First-principles data

PBEsol gives Y-substituted polar orthorhombic ZrO2 with Y on 6.25% of cation sites and 1.56% of the O sites vacant to compensate it ((001) film, +1% epitaxial strain, one Zr30Y2O63 SQS supercell) (remark: not checked against measurements) an a lattice parameter of 5.318 Å, a b lattice parameter of 5.116 Å and a lattice parameter c of 5.067 Å.

PBEsol gives NiAs-type PtSb a unit-cell parameter a of 4.170 Å and a c of 5.472 Å. In experiments on it, a = 4.13, c = 5.482 Å (NiAs type).

PBEsol gives anatase TiO2 with 1 Ca for Ti and 2 interstitial H in 16 formula units (lowest arrangement found, stress-free, space group C2, the ideal anatase cell's axes a ≤ b) (remark: not checked against measurements) a unit cell parameter a of 3.786 Å, a b-axis lattice constant of 3.786 Å, a c of 9.789 Å, a unit-cell volume per formula unit (V/Z) of 35.08 Å^3 and a maximum lattice angle deviation from 90° of 0.3 degrees.

r2SCAN predicts that indium phosphide (InP) (space group F-43m) (at a constant hydrostatic pressure of 4 GPa) has a unit-cell parameter a of 5.804 Å. When InP (F-43m) at ambient pressure is measured, a = 5.86 Å (single crystal, 300 K).

r2SCAN predicts that Pd2YSi2 (space group I4/mmm) has a unit-cell parameter a of 4.1348 Å and a c of 9.9264 Å. In the lab, Pd2YSi2 (I4/mmm) shows a = 4.128, c = 9.857 Å (powder, X-ray diffraction).

LDA gives layered hexagonal Al0.67Sc0.33N, held flat, with Ge substituted on 18.8% of cation sites and 6.25% of cation sites left vacant for charge compensation (σ = 0, single SQS configuration, Al20Sc16Ge9N48) (remark: not checked against measurements) an a lattice parameter of 3.421 Å and a lattice parameter c of 4.286 Å.

HSE06 gives wurtzite Zn0.67Mg0.33O:Li (8.33% of cation sites) with compensating O vacancies (4.17% of O sites) (σ = 0, single SQS configuration, Zn28Mg16Li4O46) (remark: not checked against measurements) an a lattice parameter of 3.268 Å and a lattice parameter c of 5.171 Å.

r2SCAN+rVV10 predicts that yttrium-doped Al0.75Sc0.25N, rocksalt phase, doping level 16.7% of cation sites (σ = 0, single SQS configuration, Al28Sc12Y8N48) (remark: not checked against measurements) has an a lattice parameter of 4.344 Å.

r2SCAN gives h-BN-like layered hexagonal GaN (layers held flat) (at its own relaxed lattice constants) an a lattice parameter of 3.300 Å and a lattice parameter c of 4.757 Å.

r2SCAN gives AlN constrained to the flat-layered hexagonal structure with In (25% of total cations) progressively filling consecutive cation layers stacked along [0001] (supercell of Al36In12N48, σ_ij = 0 for all components) (remark: not checked against measurements) an a lattice parameter of 3.442 Å and a lattice parameter c of 4.396 Å.

r2SCAN+rVV10 gives layered hexagonal GaN, held flat, with Si substituted on 18.8% of cation sites and 6.25% of cation sites left vacant for charge compensation (σ = 0, single SQS configuration, Ga36Si9N48) (remark: not checked against measurements) an a lattice parameter of 3.232 Å and a lattice parameter c of 4.687 Å.

r2SCAN predicts that ZrO2 (Pca2₁) doped with Ti at 12.5% of the cation sublattice ((111) film, -2% epitaxial strain, one Zr28Ti4O64 SQS supercell) (remark: not checked against measurements) has an a lattice parameter of 5.229 Å, a b lattice parameter of 4.991 Å and a lattice parameter c of 5.036 Å.